Simulation summary

nickeline (NiAs), (11-24) facet, spin polarisation off by r2SCAN -> electron work function 4.92 eV
Pr6GeN4 (Cmcm) by r2SCAN -> elongation of the Wulff shape 1.07, flatness of the Wulff construction 1.059, fractional area of the dominant set of symmetry-equivalent faces on the Wulff polyhedron 38 %, weighted surface energy of the Wulff shape 0.97 J m⁻², E_form (5 nm NP) -1.124 eV per atom, sphericity of the Wulff shape 0.91
Ti2Si3 (Fmmm), (1 1 1) facet by r2SCAN -> electron work function 4.28 eV
CaPdBi2 (P4/nmm) by r2SCAN -> magnetic moment per atom 0.00 μ_B/atom
anti-CdI2-type Ti2O by r2SCAN -> lowest intraband plasma frequency over all polarization directions 3.19 eV, ωp (maximum over directions) 4.77 eV, a-axis plasma energy ħω_p 3.19 eV, plasma frequency ωp along b 3.19 eV, ħω_p,c 4.77 eV, root mean square Fermi velocity 4.65 10⁵ m/s
Sc2CuSi2 (C2/m) by r2SCAN -> formation energy -0.74 eV per atom
SbSiTe3 (R-3) by HSE06+D3 -> calculated band gap Eg 0.71 eV; vs expt.: band gap 0.6 eV (powder, optical absorption edge)
Fe7Pt6 (R-3m), P_i center by r2SCAN -> P binding energy (one added atom) -0.75 eV, change in cell volume induced by one extra phosphorus atom 20.6 Å^3, change in total cell magnetisation on addition of one phosphorus atom -0.92 Bohr magnetons